First-principles data

Formula & Symmetry & System & Functional & Remark & Result & measured \\
\hline
Pb4SeS3 & Pm-3m & +2.4% biaxial strain in the (001) plane & GGA-PBE & - & density 7.164 g/cm³; mean distance to the nearest neighbour 3.017 Å; shortest distance from Se to its first shell of neighbours 3.017 Å; longest distance from Se to its first shell of neighbours 3.105 Å; strain normal to the (001) plane -0.516 % & - \\
tetragonal O$_6$PtSeSr$_2$ & I4/m, tetragonal & - & GGA-PBE & - & volume 13 Å³ per atom & - \\
Nb8Al2C3N3 & P-3m1 & +1.5% uniaxial strain along [0001] & GGA-PBE & - & density of states within about 0.4 eV of the Fermi level 0.411 states/eV per atom; energy relative to the unstrained cell 2.470 meV/atom; uniaxial stress, positive in tension 4.142 GPa & - \\
K2ClBr & R-3m & -1.5% uniaxial strain along [11-20] & GGA-PBE & - & volume 34 Å³ per atom & - \\
monoclinic CrO$_5$Sn & Pm, monoclinic & - & PET-OMAD-S (machine-learned potential) & - & lowest optical phonon at the zone centre (negative if imaginary) -351.0 cm⁻¹ & - \\
trigonal Ge$_2$Sc$_2$Te$_5$ & P$\bar{3}$m1, trigonal & -1.5% uniaxial deformation along [1$\bar{1}$00] & rev-vdW-DF2 & - & energy relative to the unstrained cell 1.407 meV/atom; uniaxial stress, positive in tension -1.038 GPa & - \\
orthorhombic Hf$_3$P$_2$SSe$_2$ & Amm2, orthorhombic & at 1.5 GPa & GGA-PBE & - & density of states within about 0.2 eV of the Fermi level 0.162 states/eV per atom & - \\
fluorite-type CoSi$_2$ & Fm$\bar{3}$m, cubic & - & PET-MAD-S 1.6 (machine-learned potential) & - & lowest optical phonon at the zone centre (negative if imaginary) 301.7 cm⁻¹ & - \\
NbTiSiGe & Pmmm & - & GGA-PBEsol & - & density of states within about 0.2 eV of the Fermi level 0.596 states/eV per atom; mean Fermi velocity 4.641 10⁵ m/s & - \\
Fe3Ni5Pt8 & Amm2 & - & PET-OMat-S (machine-learned potential) & - & shear modulus (Hill average) 103.9 GPa; Young's modulus (Hill average) 264.7 GPa & - \\
rhombohedral ordered GaP$_{0.5}$As$_{0.25}$Sb$_{0.25}$ & R3m, rhombohedral & constrained to the In$_4$P$_2$AsSb lattice & MACE-MPA-0+D3(BJ) (machine-learned potential) & - & elastic constant C44 23.92 GPa; Poisson's ratio (Hill average) 0.045; longitudinal speed of sound in a polycrystal 3.661 km/s; transverse speed of sound in a polycrystal 2.527 km/s; elastic Debye temperature 267.7 K & - \\
cubic CaCu$_3$O$_{12}$Sn$_4$ & Im$\bar{3}$, cubic & constrained to the CaCu$_3$Ru$_4$O$_{12}$ lattice & GGA-PBE & - & largest spin moment on one atom 0.593 μB & - \\
TaWMo2 & P2/m & +2% biaxial strain in the (001) plane & PBEsol+SOC & - & density of states within about 0.2 eV of the Fermi level 0.430 states/eV per atom; mean Fermi velocity 6.796 10⁵ m/s & - \\
cubic CoFe$_2$O$_4$ & Fd$\bar{3}$m, cubic & (001) biaxial strain, ε = -1% & PBE+U & - & net moment 1.9 μB per atom & unstrained CoFe2O4 (spinel, Fd-3m): saturation moment per atom 0.529 μB (0 K) \\
Zr2Rh4AlPb & R-3m & - & PET-OMAD-S (machine-learned potential) & - & lowest optical phonon at the zone centre (negative if imaginary) 66.14 cm⁻¹ & - \\
orthorhombic Ag$_2$CuSn & Pmm2, orthorhombic & - & GGA-PBE & - & energy of formation 0.0 eV per atom & - \\
Sc4GaN5 & C2/m & +1% biaxial strain in the (100) plane & GGA-PBE & - & calculated band gap 0.4 eV & - \\
cubic ordered HgTe$_{0.75}$Se$_{0.25}$ & P$\bar{4}$3m, cubic & constrained to the Cd$_4$Te$_3$Se lattice & GGA-PBE & without LO-TO splitting & top optical phonon 142 cm⁻¹ & - \\
hexagonal ILiO$_3$ & - & - & MACE-MPA-0+D3(BJ) (machine-learned potential) & - & volume 13 Å³ per atom & volume 13.44 Å³/atom (diffraction) \\
trigonal HfN$_3$Ru$_2$ & P$\bar{3}$m1, trigonal & - & PET-MAD-S 1.6 (machine-learned potential) & without LO-TO splitting & top optical phonon 747 cm⁻¹ & - \\
monoclinic ordered Sn$_{0.5}$Ge$_{0.5}$O$_2$ & P2$_1$/c, monoclinic & (001) biaxial strain, ε = +0.5% & PET-OMat-S (machine-learned potential) & - & volume 11 Å³ per atom & - \\
orthorhombic AsB & Fmm2, orthorhombic & - & rev-vdW-DF2 & - & volume 19 Å³ per atom & AsB (F-43m): volume 13.63 Å³/atom (diffraction) \\
tetragonal ordered MgSe$_{0.25}$Te$_{0.75}$ & P$\bar{4}$m2, tetragonal & - & PET-OMAD-S (machine-learned potential) & - & volume 31 Å³ per atom & - \\
monoclinic ordered In$_{0.75}$Ga$_{0.25}$Se & Pm, monoclinic & -3.6% uniaxial deformation along [100] & HSE06@PBE & - & calculated band gap 1.2 eV & - \\